DFT results

Mg2CaAsSb in P3m1, (11-20) face, 11.2 Å film by HSE06 hybrid DFT → calculated smallest direct gap 1.572 eV
Cs2SeCl6 in Fm-3m, (110) face, 10.9 Å film by HSE06 hybrid DFT → calculated smallest direct gap 3.600 eV
GaIn3ScN5 in R3m, (11-20) face, 6.9 Å film by HSE06 hybrid DFT → calculated smallest direct gap 1.840 eV
TiGeO4 in I-4m2 by HSE06 hybrid DFT → calculated smallest direct gap 4.342 eV
Ge4SSe3 in P2_1/m, sheet, 1 layer by sX-LDA → calculated smallest direct gap 1.639 eV
Bi4Sb2S2Te7 in P1, sheet, 1 layer by HSE06+D3(BJ) → calculated smallest direct gap 1.519 eV
CuC3NH4I in P-1, sheet, 2 layers by HISS → calculated smallest direct gap 2.801 eV
MoWTa2O11 in R3m by DFT-LDA → calculated smallest direct gap 2.667 eV
B2NP in P-4m2, (100) face, 7.2 Å film by TPSS (remark: doubtful: the gap is so narrow that the bands may be crossed or inverted) → calculated smallest direct gap 0.788 eV
CsClF6 in R-3 by HSE06 hybrid DFT → calculated smallest direct gap 4.808 eV
monoclinic NaSbS2, (001) face, 8.5 Å film by HSE06 hybrid DFT → calculated smallest direct gap 1.425 eV; vs experiment: NaSbS2 (alloy, Fm-3m): smallest direct gap 2.0 eV (film, optical absorption)
ZnCaBaAs2 in Cmc2_1 by mBEEF → calculated smallest direct gap 1.111 eV